DFT results

formula & symmetry & system & functional & remark & result & experimental value \\
\hline
CaPdSnGe & R3m & - & PET-MAD-S 1.6 (machine-learned potential) & - & VRH shear modulus G 12.11 GPa; isotropic Young's modulus in the Voigt–Reuss–Hill (VRH) scheme 34.10 GPa; elastic constant C11 92.22 GPa; elastic constant C12 66.35 GPa; elastic constant C13 48.48 GPa; elastic constant C33 63.83 GPa & - \\
KTaO3 & Pm-3m & started as P4mm & r²SCAN & - & VRH shear modulus G 134.9 GPa; isotropic Young's modulus in the Voigt–Reuss–Hill (VRH) scheme 333.5 GPa; elastic constant C11 462.7 GPa; elastic constant C12 83.94 GPa; elastic constant C44 107.3 GPa & shear modulus 124 GPa, Young's modulus 316 GPa, C11 431 GPa (cubic, single crystal, 298 K), C12 103 GPa (cubic, single crystal, 298 K), C44 99 GPa (cubic perovskite, single crystal, Brillouin scattering) \\
cubic double perovskite ScPb2TaO6 & - & - & mTASK & - & calculated bandgap 4.17 eV & - \\
LiScO2 & R-3m & - & SevenNet-l3i5 (machine-learned potential) & - & formation enthalpy -2.85 eV per atom & - \\
CsCl-type LaIn & Pm-3m & - & GGA-PBEsol & - & formation enthalpy -0.53 eV per atom & - \\
ZrPd & P4/nmm & - & GGA-PBEsol & - & formation enthalpy -0.61 eV per atom & ZrPd (Cm): formation enthalpy -122.6 kJ/mol (high-temperature mixing calorimetry at 1400 K) \\
MoAu3Te4 & P-43m & - & GGA-PBEsol & - & formation enthalpy 0.02 eV per atom & - \\
HfCoCu4 & F-43m & - & r²SCAN & - & N(E) within ~0.2 eV of EF 0.599 states/eV per atom; spin polarization around the Fermi energy -23.27 %; maximum site-projected spin moment 1.770 μ_B & - \\
delafossite CuGaO2 & R-3m & +1.12% shear strain between [1-100] and [0001] & r²SCAN & doubtful & harmonic average of the effective mass of holes over crystal directions 1.960 m0 & - \\
Ni2PtAl3 & P3m1 & -0.5% isotropic strain within the (10-10) plane & DFT-LDA & - & N(E) within ~0.2 eV of EF 0.498 states/eV per atom & - \\
UFe4Si4 & I4/m & +1.2% isotropic strain within the (001) plane & GGA-PBEsol & not the ground state & N(E) within ~0.2 eV of EF 1.202 states/eV per atom; spin polarization around the Fermi energy 49.27 %; maximum site-projected spin moment 1.773 μ_B; strain energy Es 2.791 meV per atom; half-trace of the in-plane stress tensor (compression negative) 2.757 GPa & - \\
AgInTe2 & I-42d & - & HSE & - & calculated bandgap 0.99 eV & band gap 0.96 eV (chalcopyrite) \\
Mo2Si & P-31m & +1.5% isotropic strain within the (0001) plane & DFT-LDA & - & N(E) within ~0.2 eV of EF 0.465 states/eV per atom & - \\
VN2S6 & R3 & - & r2SCAN+D3(BJ) & - & N(E) within ~0.2 eV of EF 0.393 states/eV per atom & - \\
CeIrGa3 & I4mm & - & GGA-PBEsol & - & formation enthalpy -0.60 eV per atom & - \\
Cu2CrSe4 & Aem2 & - & rev-vdW-DF2 & - & atomic volume 21.2 Å³ per atom & - \\